1. LaFe2Ge2 (space group I4/mmm), +1.6% uniaxial strain along [100]: LDA electronic density of states near the Fermi level (within about 0.2 eV) 0.727 states/eV per atom, strain energy per atom 1.913 meV per atom, stress along the uniaxial loading direction (positive for tension) 2.618 GPa
2. SrCuBiSe3 (space group P21/m): PET-OMAD-S+D3(BJ) (machine-learned potential) K_0 49 GPa
3. Pd4Sn (space group Cmmm): HSE06 mean atomic volume 17 A^3/atom
4. Cs2SeF2Br3Cl (space group Fmm2): PET-MAD-S 1.6 (machine-learned potential) heat of formation -1.6 eV/atom
5. In2GaBSb3P (space group Pmm2): r2SCAN mean atomic volume 27 A^3/atom
6. FrAgF5 (space group C2/m), (010) plane strained biaxially by +1%: PET-MAD-S 1.6 (machine-learned potential) lowest zone-center optical phonon frequency (negative if imaginary) -117.8 cm-1
7. Y2CrN (space group R-3m), (0001) plane strained biaxially by +3%: r2SCAN (remark: doubtful; without LO-TO splitting) highest optical phonon frequency at Γ 325 cm-1
8. Sc2Co3Ga (space group R-3m), under uniaxial strain of +0.5% in the [1-100] direction: PET-OMat-S (machine-learned potential) strain energy per atom 0.141 meV per atom, stress along the uniaxial loading direction (positive for tension) 0.655 GPa
9. Mn3Pt (space group Pm-3m): rMS-RPBEl magnetic moment per atom 0.8 μB/atom
10. Sr3SSe2 (space group Immm): PET-OMAD-S (machine-learned potential) K_0 49 GPa
11. SiC (space group I212121), (001) plane strained biaxially by -0.5%: Tersoff (force field) (remark: doubtful: it relaxed to a cell whose proportions differ from the given one's by over 8%) strain energy per atom 0.620 meV per atom, average in-plane stress (tensile positive) -1.783 GPa
12. AlIn3NP3 (space group Cm), applied [100]–[010] shear of +3.6%: GFN1-xTB (tight binding) strain energy per atom 2.050 meV per atom, shear stress σ_s 0.814 GPa
13. CaPt3Cu2 (space group P6/mmm): HSE06 K_0 145 GPa
14. Bi3SbTe4S2 (space group Pm): rVV10 mean atomic volume 32 A^3/atom
15. TaNb2Mo5 (space group I4/mmm), -1.5% biaxial strain in the (001) plane: PET-OMat-S (machine-learned potential) strain energy per atom 9.613 meV per atom, average in-plane stress (tensile positive) -6.333 GPa
16. LiBeZrAu (space group F-43m): PET-MAD-S 1.6 (machine-learned potential) mean atomic volume 15 A^3/atom
17. SiTe2 (space group I-42d), under uniaxial strain of -0.8% in the [001] direction: WC theoretical E_g (direct) 1.378 eV
18. Cd2MgZn3S2Se4 (space group P1): r2SCAN mean atomic volume 24 A^3/atom
19. Rb2MgGeTe4 (space group I-42m): PBEsol (remark: doubtful) ε(0) 10
20. MgCu2GeSe4 (space group I-42m), under uniaxial strain of +3% in the [001] direction: PBEsol strain energy per atom 2.474 meV per atom, stress along the uniaxial loading direction (positive for tension) 1.214 GPa
21. Y3NiIn2Al3 (space group P-62m): MACE-MPA-0 (machine-learned potential) lowest zone-center optical phonon frequency (negative if imaginary) 82.95 cm-1
22. MgCu2SnTeSe3 (space group Cm): PBEsol lowest zone-center optical phonon frequency (negative if imaginary) 48.11 cm-1
23. CdZnSSe (space group Pmm2): optPBE-vdW theoretical E_g (direct) 0.814 eV; vs experiment: Cd0.5Zn0.5S0.5Se0.5 (wurtzite, P63mc): band gap 2.43 eV (film, 300 K, optical transmission)
24. Ti2NbAu (space group P4/mmm): r2SCAN+SOC mean atomic volume 17 A^3/atom
25. Zn2Ge2P3Bi (space group C2): r2SCAN (remark: without LO-TO splitting) highest optical phonon frequency at Γ 360 cm-1
26. ZrPt2Se6 (space group P-3m1), under 8 GPa: r2SCAN+D3(BJ) unit-cell edge length a 3.669 Å, c lattice constant 15.19 Å, density 8.956 g/cc, avg. NN distance r_NN 2.535 Å, Zr-site bond length averaged over the 6 nearest neighbours 2.651 Å
27. YAl2S3 (space group P-3m1): TM mean atomic volume 17 A^3/atom
28. Ga3Al2PAs4 (space group R3m), -0.8% uniaxial strain along [11-20]: PET-OMat-S+D3(BJ) (machine-learned potential) mean atomic volume 22 A^3/atom
29. SmCu2Ge2 (space group I4/mmm): PBEsol (remark: not the ground state) lowest zone-center optical phonon frequency (negative if imaginary) 55.82 cm-1
30. KCuAgBiCl6 (space group R3): r2SCAN average electron effective mass 0.94 m_0
31. TaSbO5 (space group P4/n): r2SCAN+D3(BJ) heat of formation -2.2 eV/atom
32. SrIn4Bi2 (space group C2/m): WC electronic density of states near the Fermi level (within about 0.2 eV) 0.513 states/eV per atom